{"compound": "PdAu2Zn2", "space_group": "R-3m, No. 166", "method": "SevenNet-0 (machine-learned potential)", "remark": "without LO-TO splitting", "highest phonon wavenumber at q = 0 (without LO–TO splitting) [cm^-1]": 146}
{"compound": "Sc2Se2Te", "space_group": "Immm, No. 71", "method": "r2SCAN", "remark": "without LO-TO splitting", "highest phonon wavenumber at q = 0 (without LO–TO splitting) [cm^-1]": 256}
{"compound": "Li2TlBiI4Br2", "space_group": "P1, No. 1", "method": "PBEsol", "remark": "without LO-TO splitting", "highest phonon wavenumber at q = 0 (without LO–TO splitting) [cm^-1]": 233}
{"compound": "Hf2ZrMoC4", "space_group": "Pmmm", "method": "PBEsol", "remark": "without LO-TO splitting", "highest phonon wavenumber at q = 0 (without LO–TO splitting) [cm^-1]": 674}
{"compound": "CsMgAgS2", "space_group": "Cmme, No. 67", "method": "HISS+SOC", "remark": "without LO-TO splitting", "highest phonon wavenumber at q = 0 (without LO–TO splitting) [cm^-1]": 390}
{"compound": "Mn2OSe", "space_group": "I-42d, No. 122", "system": "lattice fixed to that of Cd2OSe", "method": "r2SCAN", "remark": "without LO-TO splitting", "highest phonon wavenumber at q = 0 (without LO–TO splitting) [cm^-1]": 335}
{"compound": "Cr2Ge2STe3", "space_group": "R3m, No. 160", "method": "r2SCAN", "remark": "without LO-TO splitting", "highest phonon wavenumber at q = 0 (without LO–TO splitting) [cm^-1]": 205}
{"compound": "Mg2TiTaN4", "space_group": "P2/m, No. 10", "method": "SevenNet-0 (machine-learned potential)", "remark": "without LO-TO splitting", "highest phonon wavenumber at q = 0 (without LO–TO splitting) [cm^-1]": 527}
{"compound": "BeCdGe2As4", "space_group": "I-4, No. 82", "system": "+2% [001] uniaxial strain", "method": "r2SCAN", "remark": "without LO-TO splitting", "highest phonon wavenumber at q = 0 (without LO–TO splitting) [cm^-1]": 468}
{"compound": "HgCd4SeTe4", "space_group": "R3m, No. 160", "system": "+1.5% biaxial strain parallel to (0001), zero out-of-plane strain", "method": "PBEsol", "remark": "without LO-TO splitting", "highest phonon wavenumber at q = 0 (without LO–TO splitting) [cm^-1]": 174}
{"compound": "white tin (elemental tin)", "system": "-1% [001] uniaxial strain", "method": "PET-MAD-S 1.6 (machine-learned potential)", "remark": "without LO-TO splitting", "highest phonon wavenumber at q = 0 (without LO–TO splitting) [cm^-1]": 116, "experiment": "unstrained Sn (beta-Sn, body-centred tetragonal, I41/amd): highest zone-centre phonon 125.1 cm⁻¹ (300 K, Raman scattering)"}
{"compound": "Ta2O5", "space_group": "Cmmm", "system": "+2% biaxial strain in the (001) plane", "method": "PBEsol", "remark": "without LO-TO splitting", "highest phonon wavenumber at q = 0 (without LO–TO splitting) [cm^-1]": 769}